| Formula | Symmetry | Case | Functional | Remark | Result | measured |
|---|---|---|---|---|---|---|
| MoLiS2 | P-1, No. 2 | Cl_S (site 3 of 4), 1 in every 24 substituted | DFT-r2SCAN | - | lattice constant a 6.275 Å; lattice constant b 6.634 Å; lattice constant c 6.790 Å; mean distance from the doped site to its 6 nearest neighbours 2.608 Å; change in volume per atom 0.270 % | - |
| Mg3La4Y | P4/mmm | Ba substituting for La (13-fold site), 1 in 16 | DFT-r2SCAN | - | lattice constant a 3.975 Å; lattice constant c 16.76 Å; mean distance from the doped site to its 13 nearest neighbours 3.809 Å; change in volume per atom 1.450 % | - |
| Sn2TiS2Se4 | Cm, No. 8 | - | rVV10 | - | lattice constant a 13.63 Å; lattice constant b 11.31 Å; lattice constant c 9.023 Å | - |
| Nb4TiC4 | I4/m, No. 87 | B_C, 1 in every 16 substituted | DFT-r2SCAN | - | lattice constant a 7.038 Å; lattice constant c 4.485 Å; mean distance from the doped site to its 6 nearest neighbours 2.241 Å; change in volume per atom 0.579 % | - |
| Sc2AsSb | C2/m | - | DFT-r2SCAN | - | lattice constant a 6.915 Å; lattice constant b 3.990 Å; lattice constant c 7.016 Å; density 5.206 g/cm³; mean distance to the nearest neighbour 2.800 Å; mean distance from As to its 6 nearest neighbours 2.761 Å | - |
| Ca2MgPAs | Cmc21 | - | DFT-HSE06 | - | lattice constant a 4.219 Å; lattice constant b 15.95 Å; lattice constant c 7.305 Å; density 2.842 g/cm³; mean distance to the nearest neighbour 2.709 Å; shortest distance between two atoms 2.528 Å | - |
| CeO | Fm-3m, No. 225 | - | DFT-r2SCAN | - | lattice constant a 4.968 Å | a = 5.089 Å (powder) |
| GeSb4Se7 | P-3m1, No. 164 | I_Se (site 1 of 4), 1 in every 21 substituted | r2SCAN+rVV10 | - | lattice constant a 4.048 Å; lattice constant c 22.73 Å; mean distance from the doped site to its 6 nearest neighbours 3.227 Å; change in volume per atom 2.278 % | - |
| wurtz-kesterite ZnAg2SiS4 | - | Bi_S (site 4 of 4), 1 in every 16 substituted | DFT-HSE06 | - | lattice constant a 6.433 Å; lattice constant b 6.735 Å; lattice constant c 10.26 Å; mean distance from the doped site to its 4 nearest neighbours 2.753 Å; change in volume per atom 3.049 % | - |
| Ga2ZnAuSc4 | R-3m, No. 166 | - | DFT-r2SCAN | - | lattice constant a 4.743 Å; lattice constant c 23.25 Å | - |
| xifengite (Fe5Si3) | - | Mo_Si, 1 in every 12 substituted | DFT-r2SCAN | doubtful | lattice constant a 6.745 Å; lattice constant c 4.675 Å; mean distance from the doped site to its 11 nearest neighbours 2.521 Å; change in volume per atom 1.683 % | - |
| BaAu12 | C2/m | In substituting for Au (site 2 of 3), 1 in 24 | DFT-r2SCAN | - | lattice constant a 11.17 Å; lattice constant b 9.556 Å; lattice constant c 5.688 Å; mean distance from the doped site to its 14 nearest neighbours 3.178 Å; change in volume per atom 0.943 % | - |
| U2N2Te | P-3m1, No. 164 | - | DFT-PBEsol | - | lattice constant a 3.831 Å; lattice constant c 7.201 Å | - |
| ordered NbAs0.5P0.5 | P1, No. 1 | Mo_Nb (site 1 of 4), 1 in every 12 substituted | DFT-r2SCAN | - | lattice constant a 3.383 Å; lattice constant b 6.251 Å; lattice constant c 6.798 Å; mean distance from the doped site to its 6 nearest neighbours 2.551 Å; change in volume per atom -0.890 % | - |
| ordered ZnSiP0.5As1.5 | C2, No. 5 | - | DFT-PBEsol | - | lattice constant a 12.10 Å; lattice constant b 5.544 Å; lattice constant c 5.522 Å; density 4.445 g/cm³; mean distance to the nearest neighbour 2.326 Å; β of the conventional cell 116.8 ° | - |
| PoGa2Se4 | I4/m | - | DFT-HSE06 | - | lattice constant a 7.796 Å; lattice constant c 6.440 Å; density 5.638 g/cm³; mean distance to the nearest neighbour 2.495 Å; shortest distance between two atoms 2.431 Å | - |
| MoSi2-type Ti2Pd | I4/mmm | Sb substituting for Pd, 1 in 9 | DFT-r2SCAN | - | lattice constant a 3.141 Å; lattice constant c 9.870 Å; mean distance from the doped site to its 8 nearest neighbours 2.792 Å; change in volume per atom 1.901 % | - |
| Al5Ba4 | P63/mmc, No. 194 | - | DFT-r2SCAN | - | lattice constant a 6.086 Å; lattice constant c 18.04 Å | a = 6.092, c = 17.782 Å (single crystal, X-ray diffraction) |
| As2OS2 | P1 | - | r2SCAN+D3(BJ) | - | lattice constant a 4.377 Å; lattice constant b 5.484 Å; lattice constant c 8.744 Å | - |
| CuAg2PSe4 | I-4, No. 82 | - | DFT-r2SCAN | - | lattice constant a 5.937 Å; lattice constant c 10.59 Å | - |
| GaFe6Mn | P-6m2, No. 187 | Al_Fe (site 2 of 2), 1 in every 18 substituted | DFT-PBEsol | doubtful | lattice constant a 5.014 Å; lattice constant c 4.023 Å; mean distance from the doped site to its 12 nearest neighbours 2.528 Å; change in volume per atom 1.349 % | - |
| spinel CdIn2O4 | Fd-3m | Cu substituting for In, 1 in 8 | DFT-HSE06 | - | lattice constant a 9.113 Å; mean distance from the doped site to its 6 nearest neighbours 2.039 Å; change in volume per atom -2.513 % | - |
| Cu4AuLa2Si3 | C222, No. 21 | Ga_Si (4-fold site), 1 in every 9 substituted | DFT-PBEsol | - | lattice constant a 5.901 Å; lattice constant b 5.909 Å; lattice constant c 9.906 Å; mean distance from the doped site to its 4 nearest neighbours 2.597 Å; change in volume per atom 0.542 % | - |
| Sc6SiS5 | C2/m, No. 12 | - | DFT-r2SCAN | - | lattice constant a 6.437 Å; lattice constant b 11.17 Å; lattice constant c 6.450 Å; density 3.480 g/cm³; mean distance to the nearest neighbour 2.605 Å; β of the conventional cell 109.4 ° | - |